At the DFT-r2SCAN level, UGa2 in P6/mmm shows a volume of 21.3 Å³/atom. In the lab, it shows a volume of 20.52 Å³/atom (diffraction).

At the r2SCAN+rVV10 level, Sc2CoCuSn2 in P3m1 shows a volume of 18.6 Å³/atom.

According to DFT-r2SCAN, inverse spinel nickel gallate in Imma has a volume of 10.1 Å³/atom.

At the DFT-r2SCAN level, K4Nb15O24 in C2/m shows a volume of 13.1 Å³/atom.

At the DFT-r2SCAN level, La9Pb3C2 in P-3m1 shows a volume of 29.8 Å³/atom.

At the DFT-r2SCAN level, Zr2CuSb3 in P-4m2 shows a volume of 22.2 Å³/atom. Experimentally, Zr2CuSb3 (P-4m2) has a volume of 22.51 Å³/atom (diffraction).

At the r2SCAN0 level, Ba3Lu4O9 in R32 shows a volume of 16.1 Å³/atom. In the lab, Ba3Lu4O9 (R3) shows a volume of 16.24 Å³/atom (diffraction).

According to DFT-r2SCAN, SrRu2 in Fd-3m has a volume of 19.4 Å³/atom.

At the DFT-r2SCAN level, Zr4NiZn in I422 shows a volume of 19.1 Å³/atom.

At the DFT-r2SCAN level, Hf4IrAg in P4/mmm shows a volume of 19.6 Å³/atom.

At the r2SCANh level, CuZn2AlTe4 in I-42m shows a volume of 27.9 Å³/atom.

According to DFT-r2SCAN, Gd2SiI2 in P-3m1 has a volume of 34.6 Å³/atom.